DFT results

At the GGA-PBEsol level, ordered PbS0.5Se0.5 (space group P3m1, no. 156) (remark: without LO-TO splitting) shows a highest phonon wavenumber at q = 0 (without LO–TO splitting) of 158 1/cm.
At the GGA-PBE level, NbO2 (space group I41/amd) (at 6 GPa) shows an electronic density of states near the Fermi level (within about 0.2 eV) of 0.238 states/eV per atom and an enthalpy difference with respect to the cubic fluorite structure of -123.8 meV atom⁻¹.
According to CHGNet 0.3.0 (machine-learned potential), Sr4MgCr3O10 (space group I-4m2, no. 119) (remark: without LO-TO splitting) has a highest phonon wavenumber at q = 0 (without LO–TO splitting) of 563 1/cm.
According to GGA-PBE, Pb3ZnS2Se2 (space group I4/mmm, no. 139) has a mean atomic volume of 26.3 Å³ per atom.
At the GGA-PBEsol level, an ultrathin sheet of ordered Hf0.5Ti0.5SSe (remark: doubtful: the gap is so narrow that the bands may be crossed or inverted) shows a computed minimum direct band gap of 0.107 eV.
According to r²SCAN, ScAlN2 (space group Cm) (-1.5% biaxial strain in the (010) plane, other dimensions held) has a computed minimum direct band gap of 3.829 eV.
At the Stillinger-Weber (force field) level, wurtzite HgTe shows a mean atomic volume of 33.7 Å³ per atom. When HgTe (F-43m) is measured, the volume is 34.01 Å³/atom (diffraction).
According to GGA-PBE, AgInMo2O8 (space group I-4, no. 82) (P = 5 GPa) has a lattice parameter along the a axis of 5.107 Å, a cell parameter along the c axis of 11.15 Å, a D_calc of 6.198 g/cc, a mean distance to the closest neighbouring atom of 1.888 Å, a minimum first-shell coordination distance d_min of O of 1.795 Å and a longest O–X distance (X = first-shell neighbor) of 1.795 Å.
At the EAM (force field) level, TiMo2Ni9 (space group R3m, no. 160) (+0.5% uniaxial strain parallel to [0001]) shows a strain energy Es of 0.235 meV atom⁻¹ and a uniaxial normal stress (compression negative) of 1.201 GPa.
At the LDA level, B3NP2 (space group P3m1, no. 156) shows a reciprocal of the direction-averaged inverse hole effective mass of 0.364 m_e.
At the r²SCAN level, SrCrNiO4 (space group Pmmn, no. 59) shows a max. atomic spin moment ms of 2.580 μ_B.
At the GGA-PBEsol level, SiO2 (space group Cc, no. 9) shows a mean atomic volume of 15.5 Å³ per atom. In experiments on SiO2 (Cc), the volume is 14.65 Å³/atom (diffraction).
According to GGA-PBEsol, Y2Pt2SiTe (space group R3m, no. 160) has a mean atomic volume of 22.2 Å³ per atom.
At the GGA-PBE level, SnGe7 (space group R3) shows a lattice parameter along the a axis of 10.28 Å, a cell parameter along the c axis of 6.094 Å, a D_calc of 5.605 g/cc, a mean distance to the closest neighbouring atom of 2.523 Å, a minimum first-shell coordination distance d_min of Ge of 2.483 Å and a longest Ge–X distance (X = first-shell neighbor) of 2.724 Å.
According to r²SCAN, Ta4BC (space group P4/mcc, no. 124) has an electronic density of states near the Fermi level (within about 0.4 eV) of 0.404 states/eV per atom and an energy relative to the I422 ordering of -15.47 meV atom⁻¹.
At the GGA-PBEsol level, ordered PtGe0.5Si0.5 (space group P2_1/m, no. 11) shows an electronic density of states near the Fermi level (within about 0.2 eV) of 0.246 states/eV per atom.